Computed values

Crystal; Space group; Case; Functional; Remark; Result; measured
RuCr₃V₃Mn; Pmmm; -; DFT-PBEsol; doubtful: the cell and its end members may not have kept one structure; formation energy referenced to the Pmmm phases of V₄Cr₃Ru and Mn₄Cr₃Ru -37.36 meV atom⁻¹; -
Al₂InSb₃; Pm; neutral antisite indium on the antimony sublattice (site 3 of 6), 48-atom cell, chemical potentials of the pure elements; DFT-PBEsol; doubtful; formation energy E_f 2.0 eV; -
Ti₃TaSi₂Ge₂; Pmm2; neutral antisite tantalum on the germanium sublattice (site 1 of 2), 32-atom host supercell; DFT (r2SCAN); -; "mean radial displacement of the defect's first coordination shell (positive outward) -0.016 angstrom; maximum change in position of a host atom 0.175 angstrom"; -
chalcopyrite copper aluminum telluride; -; palladium-on-aluminum substitution, 1 of 8 replaced; hybrid DFT (HSE06); -; "calculated largest spacing between adjacent energy levels near the Fermi level 1.507 eV; calculated energy of the lowest unoccupied state relative to the highest occupied state 0.000 eV"; undoped CuAlTe2 (chalcopyrite, I-42d): band gap 2.06 eV (300 K)
Ag2CuAl2; R-3m; -; DFT (LDA); -; N(E) within ~0.2 eV of E_F 0.302 states/eV per atom; -
SnZn₃Au₄Ca₂; P4̄m2; neutral antisite calcium on the zinc sublattice (5-fold site), 30-atom host supercell; DFT (LDA); -; N(E) within ~0.4 eV of E_F 0.388 states/eV per atom; -
calcium hafnate; R3̄; (112̄0) face, film 11.0 angstroms in thickness; HISS; doubtful: it includes the strain energy of another functional's geometry; E_surf 1.4 J/m2; -
ordered Ga₀.₂₅Al₀.₇₅As₀.₅P₀.₅; Pm; neutral gallium vacancy, 32-atom host supercell; LAK; -; "net spin magnetic moment per cell 3 μ_B; maximum site-projected spin moment 0.311 μ_B"; -
BaPdAgZn; R3m; (11-20) surface, 4.5 Å film; hybrid DFT (HSE06); doubtful: it includes the strain energy of another functional's geometry; E_surf 0.6 J/m2; -
GaAlIn₄Zr₆; I4/mmm; -; PET-OMAD-S (machine-learned potential); -; formation energy from the elements -0.4 eV/atom; -
aluminum diboride; P6/mmm; copper-on-aluminum substitution, 1 of 18 replaced; DFT (r2SCAN); -; "lattice constant a 2.997 angstrom; lattice parameter c 3.252 angstrom; average distance from the dopant site to its 12 nearest neighbors 2.391 angstrom; relative change in mean atomic volume -0.273 %"; -
CdPd₆Pt; P4/mmm; -; MACE-MPA-0 (machine-learned potential); -; atomic volume 16 Å³ per atom; -
Ca3AgIn2; P4/mmm; -; vdW-DF-cx; -; calculated E_gap 0.0 eV; -
Ta₇GeCo₄; Imma; far configuration; hybrid DFT (HSE06); doubtful: it includes the strain energy of another functional's geometry; pair binding energy (negative = bound) -0.009 eV; -
ordered Hg₀.₅Zn₀.₅Se; I4̄2d; indium-on-mercury substitution, 1 of 10 replaced; DFT (r2SCAN); -; "lattice constant a 5.959 angstrom; lattice parameter c 11.76 angstrom; average distance from the dopant site to its 4 nearest neighbors 2.638 angstrom; relative change in mean atomic volume 0.966 %"; -
ordered Zr₀.₂₅Ti₀.₇₅Se₂; -; neutral antisite zirconium on the titanium sublattice in a sheet, 36-atom host supercell; HISS; doubtful; calculated largest spacing between adjacent energy levels near the Fermi level 0.736 eV; -
thortveitite-type cadmium pyrovanadate; -; -; hybrid DFT (HSE06); -; atomic volume 14 Å³ per atom; Cd2V2O7 (P-1): volume 12.79 Å³/atom (296 K, diffraction)
Ta₂TiSi₄Ge₂; P1; -; DFT-PBEsol; -; atomic volume 15 Å³ per atom; -
InAg₂Au; I4̄m2; -; hybrid DFT (HSE06); -; calculated E_gap 0.0 eV; -
Cu2FeAlO4; P-3m1; (11-20) surface, 7.0 Å film; r2SCAN+rVV10; -; maximum site-projected spin moment 3.999 μ_B; -
Pt₈Ti; I4/mmm; gold-on-platinum substitution (next to 11 Pt and 1 Ti), 6.25% Au-doped; AM05; -; N(E) within ~0.4 eV of E_F 0.823 states/eV per atom; -
ordered Rb₀.₂K₀.₈F; -; thin (110)-oriented layer, ≈11-Å-thick layer, film plane {321} in the underlying cubic frame, outermost K exchanged for Na; DFT (r2SCAN); -; ionisation energy 6.2 eV; -
AlInSc; P6̄m2; (112̄0) face, film 13.9 angstroms in thickness; DFT-PBEsol; -; work function Φ 4.3 eV; -
MgGa2; P63/mmc; (0001) surface, 3.4 Å film; optB88-vdW; doubtful: it includes the strain energy of another functional's geometry; E_surf 1.3 J/m2; -
Ti2TaMn3; P4/mmm; (101) surface, 11.3 Å film; DFT-PBEsol; doubtful; N(E) within ~0.2 eV of E_F 1.108 states/eV per atom; -
LaSrO₄; C2/m; -; DFT-PBEsol; -; atomic volume 16 Å³ per atom; -
Pd₅ScSb; P4/mmm; neutral palladium vacancy (12-fold site), 28-atom host supercell; DFT (r2SCAN); -; N(E) within ~0.4 eV of E_F 0.267 states/eV per atom; -
CsSmS2; R-3m; -; HSE12s; -; total magnetic moment per atom 1.2 μB/atom; -
CdLiRbCsF₆; F4̄3m; -; DFT-PBEsol; -; atomic volume 15 Å³ per atom; -
AlAg₂Ba; -; thin (112̄0)-oriented layer, ≈11-Å-thick layer with the outermost Ag substituted by Li, indices in the ordered crystal's lattice basis; BLYP; -; work function Φ 2.1 eV; -
silver tetraiodomercurate(II); I4̄2m; (101) face, film 11.3 angstroms in thickness; PET-MAD-S 1.6 (machine-learned potential); -; E_surf 0.1 J/m2; -
InAl4N5; Imm2; neutral In vacancy, 50-atom cell, from the pure elements; DFT (r2SCAN); -; formation energy E_f 5.7 eV; -